Simulation summary

Ga5P2As3 in #160 by DFT-PBEsol => unit-cell parameter a 3.938 angstrom, unit cell dimension c 48.24 angstrom, theoretical density 4.885 g/cm3, mean nearest-neighbour distance 2.391 angstrom
PdMoTe4 in #164, P = 2 GPa by rev-vdW-DF2 => unit-cell parameter a 3.808 angstrom, unit cell dimension c 11.66 angstrom, theoretical density 8.083 g/cm3, mean nearest-neighbour distance 2.713 angstrom, min. Mo–1NN distance 2.764 angstrom, maximum first-shell bond length around molybdenum 2.764 angstrom
In3PAsSb in #8, under biaxial strain of +2.25% in the (001) plane by DFT-PBE => unit-cell parameter a 15.01 angstrom, b-axis length 4.523 angstrom, unit cell dimension c 6.144 angstrom, theoretical density 5.044 g/cm3, mean nearest-neighbour distance 2.670 angstrom, min. As–1NN distance 2.689 angstrom
Ba2PCl in R-3m, +1.5% biaxial strain in the (10-10) plane by DFT-PBEsol => unit-cell parameter a 4.568 angstrom, unit cell dimension c 22.67 angstrom, theoretical density 4.096 g/cm3, mean nearest-neighbour distance 3.188 angstrom, min. Cl–1NN distance 3.356 angstrom, maximum first-shell bond length around chlorine 3.388 angstrom [lab value: unstrained Ba2PCl (R-3m): a = 4.631, c = 22.71 Å (diffraction); unstrained Ba2PCl (anti-α-NaFeO2 type, R-3m): density = 4.01 g/cm³]
Li2PbSi in #194, P = 0.5 GPa by DFT-PBEsol => unit-cell parameter a 4.824 angstrom, unit cell dimension c 8.486 angstrom, theoretical density 4.839 g/cm3, mean nearest-neighbour distance 2.778 angstrom, min. Si–1NN distance 2.785 angstrom, maximum first-shell bond length around silicon 3.111 angstrom
In5N2P3 in #44 by DFT-PBEsol => unit-cell parameter a 3.883 angstrom, b-axis length 19.80 angstrom, unit cell dimension c 5.423 angstrom, theoretical density 5.536 g/cm3, mean nearest-neighbour distance 2.310 angstrom, min. P–1NN distance 2.490 angstrom
Pt3TeSe5 in #156, under biaxial strain of +1.6% in the (0001) plane by r2SCAN+D3(BJ) => unit-cell parameter a 3.850 angstrom, unit cell dimension c 14.99 angstrom, theoretical density 9.556 g/cm3, mean nearest-neighbour distance 2.558 angstrom, min. Pt–1NN distance 2.541 angstrom, maximum first-shell bond length around platinum 2.629 angstrom
LiCr2InF8 in #97, ferromagnetic order by DFT-PBE => unit-cell parameter a 5.294 angstrom, unit cell dimension c 10.41 angstrom, theoretical density 4.299 g/cm3, mean nearest-neighbour distance 2.032 angstrom
Ca3BiVO7 in #107 by DFT-PBE => unit-cell parameter a 4.138 angstrom, unit cell dimension c 20.19 angstrom, theoretical density 4.729 g/cm3, mean nearest-neighbour distance 2.079 angstrom
MnFeCoNi5 in #25 by DFT-PBEsol => unit-cell parameter a 3.478 angstrom, b-axis length 3.530 angstrom, unit cell dimension c 6.970 angstrom, theoretical density 8.986 g/cm3, mean nearest-neighbour distance 2.449 angstrom
Ni4SiGe3 in #6, under biaxial strain of +2% in the (100) plane by DFT-PBEsol => unit-cell parameter a 5.185 angstrom, b-axis length 3.467 angstrom, unit cell dimension c 5.814 angstrom, theoretical density 7.640 g/cm3, mean nearest-neighbour distance 2.317 angstrom, min. Ge–1NN distance 2.328 angstrom
LuTaN2F2 in #115 by DFT-PBE => unit-cell parameter a 3.619 angstrom, unit cell dimension c 5.524 angstrom, theoretical density 9.683 g/cm3
NbW2MoS8 in P3m1, +0.8% biaxial strain in the (0001) plane by PBE+D3(BJ) => unit-cell parameter a 3.213 angstrom, unit cell dimension c 23.98 angstrom, theoretical density 6.298 g/cm3, mean nearest-neighbour distance 2.424 angstrom, min. S–1NN distance 2.412 angstrom, maximum first-shell bond length around sulfur 2.446 angstrom
Sc3Ga2AlN6 in #8, under biaxial strain of +0.8% in the (100) plane by DFT-PBE => unit-cell parameter a 11.69 angstrom, b-axis length 3.402 angstrom, unit cell dimension c 7.887 angstrom, theoretical density 4.141 g/cm3, mean nearest-neighbour distance 1.995 angstrom, min. Sc–1NN distance 2.060 angstrom
Li2MnFeO4 in #119 by DFT-PBE => unit-cell parameter a 4.075 angstrom, unit cell dimension c 8.627 angstrom, theoretical density 4.373 g/cm3, mean nearest-neighbour distance 2.004 angstrom, min. Li–1NN distance 2.039 angstrom, maximum first-shell bond length around lithium 2.233 angstrom
Ga2NAs in #156, -1% [11-20] uniaxial strain by DFT-PBE => unit-cell parameter a 3.631 angstrom, unit cell dimension c 6.107 angstrom, theoretical density 5.476 g/cm3, mean nearest-neighbour distance 2.113 angstrom, min. As–1NN distance 2.367 angstrom, maximum first-shell bond length around arsenic 2.499 angstrom
Ga4Te2SeS in #156, under biaxial strain of +1.2% in the (0001) plane by PBE+D3(BJ) => unit-cell parameter a 3.949 angstrom, unit cell dimension c 15.88 angstrom, theoretical density 4.994 g/cm3, mean nearest-neighbour distance 2.504 angstrom, min. S–1NN distance 2.451 angstrom, maximum first-shell bond length around sulfur 2.451 angstrom
ZrTiSiGe in Pmmm, +2% uniaxial strain along [001] by DFT-r2SCAN => unit-cell parameter a 3.761 angstrom, b-axis length 3.802 angstrom, unit cell dimension c 4.842 angstrom, theoretical density 5.751 g/cm3, mean nearest-neighbour distance 2.674 angstrom, min. Ti–1NN distance 2.674 angstrom
TaNbN2 in #25, P = 5 GPa by DFT (LDA) => unit-cell parameter a 2.839 angstrom, b-axis length 2.904 angstrom, unit cell dimension c 5.027 angstrom, theoretical density 12.09 g/cm3, mean nearest-neighbour distance 2.189 angstrom, min. N–1NN distance 2.182 angstrom
ZrTiSi2 in Pmm2, at 10 GPa by DFT-PBE => unit-cell parameter a 3.716 angstrom, b-axis length 3.833 angstrom, unit cell dimension c 4.272 angstrom, theoretical density 5.329 g/cm3, mean nearest-neighbour distance 2.669 angstrom, min. Ti–1NN distance 2.669 angstrom
HfTi2VO8 in #115, under biaxial strain of +3.6% in the (001) plane by DFT-PBEsol => unit-cell parameter a 3.948 angstrom, unit cell dimension c 9.285 angstrom, theoretical density 5.201 g/cm3, mean nearest-neighbour distance 1.945 angstrom, min. V–1NN distance 1.883 angstrom, maximum first-shell bond length around vanadium 1.990 angstrom
Pb2SSe in #166, under biaxial strain of -1.5% in the (0001) plane by DFT-PBE => unit-cell parameter a 4.257 angstrom, unit cell dimension c 21.50 angstrom, theoretical density 7.760 g/cm3, mean nearest-neighbour distance 3.022 angstrom, min. Se–1NN distance 3.081 angstrom, maximum first-shell bond length around selenium 3.081 angstrom
YAl7N8 in P4/mmm, at 1.5 GPa by DFT-PBEsol => unit-cell parameter a 3.008 angstrom, unit cell dimension c 16.40 angstrom, theoretical density 4.362 g/cm3, mean nearest-neighbour distance 1.979 angstrom, min. Al–1NN distance 1.951 angstrom, maximum first-shell bond length around aluminum 2.315 angstrom
In2GeSiO7 in #8, under biaxial strain of -0.75% in the (100) plane by DFT-PBE => unit-cell parameter a 6.762 angstrom, b-axis length 8.792 angstrom, unit cell dimension c 4.851 angstrom, theoretical density 5.214 g/cm3, mean nearest-neighbour distance 1.771 angstrom, min. In–1NN distance 2.114 angstrom